With HSE06 hybrid DFT, we obtain for the (110) surface of CV2 in Pbcn (3.5 Å film) an E_vac − EF of 3.45 eV. Calculations on the (100) surface of ZrIrSi in Pnma (9.8 Å film) with vdW-DF2 (remark: doubtful: it includes the strain energy of another functional's geometry) yield a surface formation energy of 2.28 J/m2. With optB88-vdW, we obtain for LaPt4CuGa2 in R-3m a density of electronic states g(E) within roughly 0.4 eV on either side of the Fermi level of 0.401 states/eV per atom. With DFT (PBEsol), we obtain for Cu substituting for Mg (site 1 of 3) in Mg3Sc2SiO8 in Cm (1 in 6) a cell spin magnetic moment of 1 μ_B and a highest spin magnetic moment among all atomic sites of 0.597 μ_B. Calculations on the (100) surface of SrNi2Si in Pmmn (6.0 Å film) with PBEsol+DMFT yield a calculated bandgap energy of 0.00 eV. With DFT (PBEsol), we obtain for a (010) slab of ordered Hg0.25Zn0.75S0.25Te0.75 in No. 38 (8.5 Å film) an ionization energy of 5.14 eV. Calculations on the (010) surface of Ni6GaAl5 in Cmmm (18.3 Å film) with HISS yield an E_vac − EF of 4.91 eV. Calculations on P substituting for O in Ca3BSbO3 in P63/mmc (1 in 18) with DFT-LDA (remark: doubtful) yield a cell spin magnetic moment of 0.000 μ_B and a highest spin magnetic moment among all atomic sites of 0.000 μ_B. Calculations on a neutral As-on-Zn antisite in ZnFrAs in No. 194 (24-atom cell) with r²SCAN+D3(BJ)-ATM (remark: doubtful: the moment doesn't fit the electron count, so bands are partly filled on this k-mesh) yield a cell spin magnetic moment of 0.556 μ_B and a highest spin magnetic moment among all atomic sites of 0.079 μ_B. With DFT (PBEsol), we obtain for Ti4Ni2P3 in Amm2 a density of electronic states g(E) within roughly 0.4 eV on either side of the Fermi level of 0.569 states/eV per atom. With DFT (PBEsol), we obtain for a neutral Ni vacancy (7-fold site) in SrNi3Si2 in P63/mmc (36-atom cell) a density of electronic states g(E) within roughly 0.4 eV on either side of the Fermi level of 0.508 states/eV per atom. Calculations on Ti5PtZn2 in I4/mmm with HSE06 hybrid DFT yield a density of electronic states g(E) within roughly 0.2 eV on either side of the Fermi level of 0.867 states/eV per atom. Calculations on a (100) slab of Ni3Si in No. 139 (5.2 Å film) with DFT (PBEsol) yield a surface formation energy of 2.49 J/m2. With BLYP+D3, we obtain for a neutral O interstitial in K2CdAsH in P21/m (30-atom cell, from the pure elements) (remark: doubtful: it includes the strain energy of another functional's geometry) a ΔEf of -4.04 eV. Calculations on a K substitutional on Sr (site 2 of 2) in pseudowollastonite-type SrSiO3 (1 in 6) with GAM yield a cell spin magnetic moment of 0.999 μ_B and a highest spin magnetic moment among all atomic sites of 0.100 μ_B. Calculations on Co substituting for Ni in MgNi2In4 in R-3m (1 in 8) with DFT-LDA yield a density of electronic states g(E) within roughly 0.4 eV on either side of the Fermi level of 0.525 states/eV per atom. Calculations on a (11-20) slab of SnHfS2 in No. 166 (13.9 Å film) with TM yield a density of electronic states g(E) within roughly 0.2 eV on either side of the Fermi level of 0.485 states/eV per atom. With DFT-LDA, we obtain for ordered CuIn0.5Al0.5SSe in No. 5 (remark: doubtful: it includes the strain energy of another functional's geometry) a formation energy from the elements of -0.63 eV atom⁻¹. With vdW-DF-cx, we obtain for a Sn substitutional on Sb (site 2 of 2) in a sheet of InBi3Sb2Te9 (1 in 4) (remark: doubtful) an E_vac − EF of 5.13 eV. With rVV10, we obtain for MoNbSe4 in Pmma a mean atomic volume of 22.1 Å³/atom. With DFT (PBEsol), we obtain for a Nb substitutional on W in WTa2 in No. 12 (1 in 12) a density of electronic states g(E) within roughly 0.4 eV on either side of the Fermi level of 0.947 states/eV per atom. Calculations on a two-dimensional crystal of ordered ScAsS0.5Te2.5 with revTPSS (remark: doubtful) yield an ionization energy of 4.84 eV. With DFT-LDA, we obtain for a (110) slab of HfY4N5 in No. 87 (21.3 Å film) an E_vac − EF of 1.32 eV. With MS0, we obtain for the (100) surface of CaPtAl in P4/nmm (10.5 Å film) (remark: doubtful: it includes the strain energy of another functional's geometry) a surface formation energy of 1.17 J/m2. Calculations on a neutral Sn-site vacancy (site 2 of 2) in Sn2GaPd9 in No. 107 (24-atom cell, from the pure elements) with DFT (PBEsol) yield a ΔEf of 3.50 eV. Calculations on V2TiSb in No. 131 with HSE06 hybrid DFT yield a density of electronic states g(E) within roughly 0.4 eV on either side of the Fermi level of 0.824 states/eV per atom. With r²SCAN+D3(BJ), we obtain for ordered CaAgTeI0.25Cl0.75 in No. 8 a ρ of 4.888 g/cm³, an average distance from each atom to its closest neighbor of 2.837 angstrom, a lattice parameter a of 26.41 angstrom, a lattice parameter b of 4.463 angstrom, a cell length c of 7.736 angstrom and a ∠(a, c) of the conventional cell of 95.59 degrees. With r²SCAN+SOC, we obtain for a neutral Te-site vacancy (site 1 of 4) in ordered Cd0.75Zn0.25Te in No. 26 (32-atom cell, from the pure elements) (remark: doubtful: it includes the strain energy of another functional's geometry) a ΔEf of 2.79 eV. Calculations on ordered Ta2NbMo0.5W0.5Co2 in No. 38 with MACE-MPA-0 (machine-learned potential) yield a bulk modulus of 253 GPa. Calculations on Ru2BaAsP in No. 107 with PBEsol+DMFT yield a largest paramagnetic-state d-shell local moment at long times of 0.051 μ_B and a largest equal-time local magnetic moment of any d shell of 1.450 μ_B. With r2SCAN meta-GGA, we obtain for SnPbO3 in No. 12 a calculated bandgap energy of 2.45 eV. Experimentally, SnPbO3 (Fd-3m) has a band gap of 2.8 eV (powder, UV-vis diffuse reflectance). With DFT-LDA, we obtain for a (010) slab of TlLi2Cl3 in No. 71 (10.2 Å film) a CBM depth below vacuum of 3.10 eV.